Computed values

Experiment gives Cs2TeBr6 (Fm-3m) a = 10.873 Å (diffraction). Calculations on vacancy-ordered double perovskite cesium hexabromotellurate(IV) with r2SCANh yield a lattice parameter a of 11.057 Å. In the lab, YIr (Pm-3m) shows a volume of 19.65 Å³/atom (diffraction). Calculations on B2 YIr (Pm-3m) with DFT (PBEsol) yield a mean atomic volume of 19.4 A^3/atom. Experimentally, SnS (Pnma) has a volume of 24.54 Å³/atom (diffraction). With optB86b-vdW, we obtain for herzenbergite (stannous sulfide) a mean atomic volume of 24.4 A^3/atom. As measured, SmRh2 (Fd-3m) has a = 7.539 Å (MgCu2 type). With revPBE, we obtain for cubic Laves phase SmRh2 a lattice parameter a of 7.653 Å.